According to DFT (r2SCAN), LaFeNi3Cu in P-6m2 has a V/N of 14.7 Å^3/atom.
According to DFT (r2SCAN), Pd₄Cu₃As₂ in P3̄m1, trigonal has a V/N of 14.1 Å^3/atom.
At the r2SCAN+U+rVV10 level, CsYMnCl₆ in P312, trigonal shows a V/N of 33.3 Å^3/atom.
According to DFT (r2SCAN), Sc₂InSn₃ in I4₁/amd, tetragonal has a V/N of 23.2 Å^3/atom.
According to r2SCAN+U+rVV10, CdMn₃Cl₈ in R3̄m, rhombohedral has a V/N of 23.3 Å^3/atom.
According to DFT (r2SCAN), Ti6Mn5Rh in Immm has a V/N of 13.7 Å^3/atom.
At the DFT (r2SCAN) level, SrCaAu2P2 in P-3m1 shows a V/N of 21.9 Å^3/atom.
According to DFT (r2SCAN), Cr₄InGaN₂ in P6̄m2, hexagonal has a V/N of 12.5 Å^3/atom.
According to r2SCAN+rVV10, KYCuBr6 in C2 has a V/N of 32.5 Å^3/atom.
At the DFT (r2SCAN) level, La₂AgAlS₅ in Cmc2₁, orthorhombic shows a V/N of 22.1 Å^3/atom.
At the DFT (r2SCAN) level, La₂Pt₂Cu in Immm, orthorhombic shows a V/N of 22.2 Å^3/atom.
At the r2SCAN+U level, KNp(SO4)2 in P-1 shows a V/N of 13.3 Å^3/atom. When it is measured, the volume is 13.09 Å³/atom (100 K, diffraction).
According to DFT (r2SCAN), HfNiGa in P6̄2m, hexagonal has a V/N of 15.2 Å^3/atom.
At the r2SCAN+rVV10 level, Tb₂Te₃ in Fddd, orthorhombic shows a V/N of 34.7 Å^3/atom.
At the r2SCAN+rVV10 level, Rb5Te2Br2 in Cmce shows a V/N of 41.4 Å^3/atom.
At the DFT (r2SCAN) level, Ta₂Zn₃Al₃ in Pmmm, orthorhombic shows a V/N of 15.1 Å^3/atom.